Simulation summary

## LaPtSn (space group P-6m2)
HSE06 results
volume: 24.9 Å³/atom
observed: LaPtSn (Pnma): volume = 23.63 Å³/atom (diffraction)

## Bi12O20Sn (space group I23), -1.2% strain applied along the [111] axis
MACE-MPA-0 (machine-learned potential) results
volume: 16.9 Å³/atom

## CInY3 (space group Pm-3m)
PET-OMAD-S (machine-learned potential) results
volume: 23.0 Å³/atom

## CaIrP (space group P-6m2)
OFR2 results
volume: 19.4 Å³/atom

## PbGe2Si2 (space group R3m)
r2SCAN results
volume: 24.9 Å³/atom

## AuBi3Cu2Sr6 (space group Immm)
r2SCAN results
volume: 31.4 Å³/atom

## Hf2OSe (space group P6_3/mmc)
r2SCAN results
volume: 15.3 Å³/atom

## ClCsHRb (space group R3m)
PBEsol results
volume: 33.4 Å³/atom

## AlBLi2S4 (space group I-4)
PBEsol results
volume: 17.1 Å³/atom

## Ge2HfPd (space group P4/mmm)
r2SCAN results
volume: 16.7 Å³/atom

## Pd3Si2 (space group R-3m), ε_biax = +2.4% in the (0001) plane
TM results
volume: 14.4 Å³/atom

## BiCo4In4Sb3 (space group P-43m), +2% strain applied along the [110] axis
r2SCAN results
volume: 19.9 Å³/atom

## Tl7Sn3 (space group C2/m)
SevenNet-0 (machine-learned potential) results
remark: doubtful: it relaxed to a cell whose proportions differ from the given one's by over 8%
volume: 30.8 Å³/atom

## Ge3Pd4Si (space group Pmm2)
LDA results
volume: 18.9 Å³/atom

## BeHMgSb (space group P3m1)
r2SCAN results
volume: 15.5 Å³/atom

## N3NbTa2 (space group P-62c)
r2SCAN results
volume: 11.4 Å³/atom

## AuClCs4I2 (space group P2/m)
r2SCAN results
volume: 51.8 Å³/atom

## CaGa3Al (space group I4mm), at 2 GPa
r2SCAN results
volume: 19.6 Å³/atom

## chalcopyrite AgAlSe2, at 2 GPa
MACE-MPA-0 (machine-learned potential) results
volume: 24.5 Å³/atom
observed: AgAlSe2 (I-42d) at ambient pressure: volume = 23.83 Å³/atom (diffraction)

## CaF8Sr3 (space group I4/mmm)
HSE06 results
volume: 15.7 Å³/atom

## PtRh (space group P4/nmm)
MACE-MPA-0 (machine-learned potential) results
volume: 14.9 Å³/atom

## Ta2Co3Ni (space group R-3m)
r2SCAN results
volume: 12.4 Å³/atom

## Al6Cu2Pt3Rh (space group I4mm), ε_biax = -2% in the (001) plane
r2SCAN results
volume: 13.6 Å³/atom

## BeHg2SSe2 (space group P3m1)
HSE06 results
volume: 24.0 Å³/atom